First-principles data

Sn7C in P3m1 / GFN1-xTB (tight binding) / volume 28 Å³ per atom
hexagonal Fe6GaSn in P-6m2, P = 2.5 GPa / PET-OMat-S (machine-learned potential) / volume 13 Å³ per atom
trigonal ClPZn2 in P3m1, +1.5% (0001) biaxial strain / PET-OMAD-S+D3(BJ) (machine-learned potential) / volume 21 Å³ per atom
rhombohedral Cd2GeO6Si in R3 / DFT (PBEsol) / volume 11 Å³ per atom
ZrNi2 in Fd-3m / EAM (force field) / volume 13 Å³ per atom [expt.: volume = 13.78 Å³/atom (diffraction)]
In6Al2N7As in Cm / PET-OMAD-S (machine-learned potential) / volume 15 Å³ per atom
spinel In2MgO4 / r2SCAN meta-GGA / volume 13 Å³ per atom
trigonal GaIn4N6Sc in P3m1 / DFT-LDA / volume 14 Å³ per atom
trigonal CInSnTa in P3m1, P = 0.5 GPa / MACE-MPA-0 (machine-learned potential) / volume 20 Å³ per atom
trigonal N2ScY in P3m1, +2% (0001) biaxial strain / PET-MAD-S 1.6 (machine-learned potential) / volume 13 Å³ per atom
BaSrTi2O6 in I4mm, +1% biaxial strain in the (100) plane / DFT (PBEsol) / volume 13 Å³ per atom
trigonal ordered Ge0.2Si0.8C in P3m1 / GFN1-xTB (tight binding) / volume 11 Å³ per atom
hexagonal Co2Pd in P-6m2 / DFT (PBEsol) / volume 12 Å³ per atom
monoclinic Ni2PdPt in Cm, spin-unpolarized / DFT (PBEsol) / volume 13 Å³ per atom
rutile-type O2Zr / r2SCAN meta-GGA / volume 13 Å³ per atom [expt.: O2Zr (P21/c): volume = 11.73 Å³/atom (298 K, diffraction)]
orthorhombic FeLi10Pr2 in Fmmm / DFT (PBE) / volume 21 Å³ per atom
monoclinic ordered Ga0.5Sc0.5N in Cm / DFT (PBE) / volume 13 Å³ per atom
hexagonal GeMn3Ni3P2 in P-6 / DFT (PBE) / volume 12 Å³ per atom
triclinic BiNbO4 / MACE-MPA-0+D3(BJ) (machine-learned potential) / volume 14 Å³ per atom [expt.: volume = 13.55 Å³/atom (diffraction)]
alpha-SnO in P4/nmm, started as P4/nmm / DFT-LDA / volume 17 Å³ per atom [expt.: volume = 18.13 Å³/atom (296 K, diffraction)]
orthorhombic BaO6PbTi2 in Amm2 / DFT (PBE) / volume 13 Å³ per atom
monoclinic Al2B4Gd2Re3 in C2/c / PBE+U / volume 14 Å³ per atom
K2NiF4-type Ca2O4Si in I4/mmm, -1% (110) biaxial strain / vdW-DF-cx / volume 11 Å³ per atom [expt.: unstrained Ca2O4Si (P21/c): volume = 12.33 Å³/atom (diffraction)]
spinel CdS4Y2, +3% (001) biaxial strain / DFT-LDA / volume 24 Å³ per atom